Q: What does evGW0@r²SCAN give for ordered KMgP$_{0.5}$Sb$_{0.5}$ (P4mm)?
A: The theoretical band gap is 2.33 eV.

Q: What does mBJ+SOC give for ordered Cs$_{0.5}$Rb$_{0.5}$CaAs (P4mm)?
A: The theoretical band gap is 2.47 eV.

Task: estimate the DFT-LDA result for Ag2HgSnS2Se2 (Fmm2) (+2.4% biaxial strain in the (001) plane, other dimensions held).
Answer: theoretical band gap 0.00 eV

Task: estimate the hybrid DFT (HSE06) result for Cd$_2$SnS$_4$ (I$\bar{4}$2m).
Answer: theoretical band gap 2.67 eV

Task: estimate the DD-r²SCANH result for Ca$_2$PtO$_4$ (Cmmm).
Answer: theoretical band gap 4.02 eV

Task: estimate the GW (G₀W₀@PBE) result for In$_5$Ga$_2$P$_5$As$_2$ (R3m) (at 2 GPa).
Answer: theoretical band gap 0.97 eV

Q: What does DFT (r2SCAN) give for ordered Al$_{0.4}$In$_{0.6}$P$_{0.8}$Sb$_{0.2}$ (R3m) (remark: doubtful: the gap is so narrow that the bands may be crossed or inverted)?
A: The theoretical band gap is 0.02 eV.

Task: estimate the HSE12s+SOC result for ordered Ca$_2$MgSb$_{1.5}$As$_{0.5}$ (Cm).
Answer: theoretical band gap 1.30 eV

Q: What does r²SCANh give for ordered In$_{0.2}$Ga$_{0.8}$P$_{0.4}$As$_{0.6}$ (R3m) (+1.2% biaxial strain in the (0001) plane)?
A: The theoretical band gap is 1.43 eV.

Task: estimate the DFT-LDA result for Sc$_2$HfCu (P4/mmm) (+1% uniaxial strain along [001], other dimensions held).
Answer: theoretical band gap 0.00 eV

Task: estimate the DFT (r2SCAN) result for BaSnZnSb$_2$ (Cmc2$_1$) (at 1 GPa).
Answer: theoretical band gap 0.00 eV

Task: estimate the QSGW result for ordered In$_{0.5}$Al$_{0.25}$Ga$_{0.25}$As$_{0.5}$Sb$_{0.5}$ (Pm).
Answer: theoretical band gap 0.78 eV

Q: What does DFT (r2SCAN) give for La3LuO6 (P3m1) (at 15 GPa)?
A: The theoretical band gap is 4.29 eV.

Task: estimate the hybrid DFT (HSE06) result for CuIrSiS$_4$ (Imma).
Answer: theoretical band gap 2.05 eV

Task: estimate the DD-RSH-CAM result for Tl$_2$HgSiSe$_4$ (I$\bar{4}$2m) (+1.2% shear strain between [110] and [001]).
Answer: theoretical band gap 1.60 eV

Q: What does vdW-DF-C09 give for iridium?
A: The theoretical band gap is 0.00 eV.
As measured, it has a band gap of 0 eV (fcc, a metal, no gap).

Task: estimate the hybrid DFT (HSE06) result for orthorhombic lanthanum scandate.
Answer: theoretical band gap 5.85 eV
In the lab, it shows a band gap of 6.0 eV (onset of optical conductivity).

Q: What does r²SCAN+D3(BJ) give for TaPt (P4/nmm) (+1.5% biaxial strain in the (100) plane)?
A: The theoretical band gap is 0.00 eV.
As measured, unstrained TaPt (phase not stated) has a band gap of 0 eV (a metal, no gap).

Task: estimate the HSEsol result for Li$_4$RaSb$_2$ (R$\bar{3}$m) (-1% biaxial strain in the (0001) plane).
Answer: theoretical band gap 0.89 eV

Task: estimate the optB88-vdW result for ZnGa2SiO6 (P-3m1).
Answer: theoretical band gap 0.90 eV

Q: What does hybrid DFT (HSE06) give for Ga3As2Sb (P3m1) (on the lattice of In3As2Sb)?
A: The theoretical band gap is 0.00 eV.

Q: What does GLLB-SC give for chalcopyrite beryllium silicon nitride?
A: The theoretical band gap is 6.09 eV.

Task: estimate the HISS result for BaYF5 (P4/mmm) (-2.25% biaxial strain in the (001) plane).
Answer: theoretical band gap 9.61 eV

Task: estimate the HISS+SOC result for In4PAs2Sb (I-42m).
Answer: theoretical band gap 0.62 eV

Task: estimate the rVV10 result for WMoSe4 (Cm) (at 2 GPa).
Answer: theoretical band gap 0.77 eV
Experiment gives Mo0.5W0.5Se2 (monolayer, P63/mmc) an optical gap of 1.57 eV (monolayer, 300 K, photoluminescence).

Task: estimate the WC result for YAg$_2$Ga$_2$ (I4/mmm).
Answer: theoretical band gap 0.00 eV

Q: What does HISS give for Ba$_3$SrTaNbO$_9$ (P3m1)?
A: The theoretical band gap is 5.40 eV.

Task: estimate the DD-RSH-CAM result for pyrite-type SiN$_2$ (+1% uniaxial strain along [110]).
Answer: theoretical band gap 7.45 eV

Task: estimate the DD-r²SCANH result for Be$_6$S$_5$O (P31m) (+1.6% biaxial strain in the (0001) plane, other dimensions held).
Answer: theoretical band gap 5.27 eV

Task: estimate the hybrid DFT (HSE06) result for KHI$_2$ (I4/mcm) (+1.5% biaxial strain in the (001) plane).
Answer: theoretical band gap 4.65 eV

Task: estimate the rev-vdW-DF2 result for Rb$_3$AgO$_2$ (Ibam).
Answer: theoretical band gap 1.44 eV

Q: What does SCAN give for RbBaAs (P4/nmm)?
A: The theoretical band gap is 1.01 eV.